DFT results

Experimentally, Fe3B (phase not stated) has a saturation magnetisation of 1.558 T (293 K). When o-triiron boride is calculated with DFT-r2SCAN, the highest magnetic moment on any atom is 2.67 μ_B, the magnetization is 2.10 T, the absolute value of the spin polarization at EF is 22 % and the energy of the lowest non-ferromagnetic order relative to the ferromagnetic state is 220 meV per magnetic atom.

We ran DFT-r2SCAN on C15 NbCo2 and found that its highest magnetic moment on any atom is 1.60 μ_B, its magnetization is 1.00 T, its absolute value of the spin polarization at EF is 4 % and its energy of the lowest non-ferromagnetic order relative to the ferromagnetic state is 67 meV per magnetic atom.

When BaTe (Fm-3m) is measured, the bulk modulus is 29.4 GPa. When rock salt barium monotelluride (#225) is calculated with r2SCAN+rVV10, the K0 is 32 GPa.

When Cu4O4N (P-1) is calculated with r2SCAN+U+rVV10, the highest magnetic moment on any atom is 0.64 μ_B, the magnetization is 0.00 T and the energy of the lowest non-ferromagnetic order relative to the ferromagnetic state is -43 meV per magnetic atom.